GGA-PBEsol run on FeNbO4 (I-4m2) (remark: not the ground state) finished: largest spin moment on one atom = 3.749 μB
GGA-PBE run on ordered Sn₁.₅Ge₁.₅N₄ (Pm), (100)-plane biaxial strain: +2.25% finished: volume = 15.2 Å³ per atom
GGA-PBE run on Sr₂AlNbO₆ (strontium aluminum niobate) (P4/mmm), +0.75% uniaxial deformation along [100] finished: volume = 12.4 Å³ per atom
GGA-PBE run on Mg2GeZnO4 (Amm2) finished: hole mass (harmonic mean over directions) = 2.188 m_e
GGA-PBE run on HgCd₃Se₂Te₂ (Pmm2), -3% biaxial (001) strain at constant perpendicular cell length finished: energy relative to the unstrained cell = 17.07 meV/atom, mean in-plane stress, positive in tension = -2.920 GPa
AM05+U run on Pb₂Ni₃S₂ (R3̄m), (0001)-plane biaxial strain: -2% finished: energy relative to the unstrained cell = 5.625 meV/atom, mean in-plane stress, positive in tension = -2.639 GPa
PBE+D3(BJ) run on B2 ZnAu finished: density of states within about 0.2 eV of the Fermi level = 0.239 states/eV per atom, mean Fermi velocity = 14.48 10⁵ m/s, shear modulus (Hill average) = 23.58 GPa, Young's modulus (Hill average) = 66.95 GPa, elastic constant C11 = 144.4 GPa, elastic constant C12 = 135.8 GPa [lab value: C11 141.8 GPa (single crystal, ultrasonic pulse echo), C12 126.3 GPa (single crystal, ultrasonic pulse echo)]
SevenNet-l3i5 (machine-learned potential) run on NbCu₂N₂Br (P6̄m2) finished: lowest optical phonon at the zone centre (negative if imaginary) = -74.77 cm⁻¹
mBJ run on ScIn3O6 (P-3m1) finished: mean electron effective mass = 0.38 electron masses
r²SCAN run on AlGaMg₃O₆ (R3m) (remark: doubtful) finished: hole mass (harmonic mean over directions) = 4.129 m_e
GGA-PBEsol run on Pb2SbNbO6 (Amm2) finished: formation energy = -1.71 eV per atom
RPBE run on Ti₂ZrPb₃O₉ (Cmm2) finished: computed smallest direct gap = 2.887 eV